Simulation summary

With r2SCAN, we obtain for Al4CoRu3 (space group Im-3m) a volume per atom of 12.8 Å3/atom. With EAM (force field), we obtain for Fe2CoNiAl4 (space group P4/mmm) a volume per atom of 13.2 Å3/atom. With PET-OMat-S (machine-learned potential), we obtain for GdNi5 (space group P6/mmm) a volume per atom of 13.6 Å3/atom. Experiment gives GdNi5 (P6/mmm) a volume of 13.76 Å³/atom (diffraction). Calculations on tetragonal WSi2 (space group I4/mmm) with LDA yield a volume per atom of 13.2 Å3/atom. Experimentally, it has a volume of 13.48 Å³/atom (diffraction).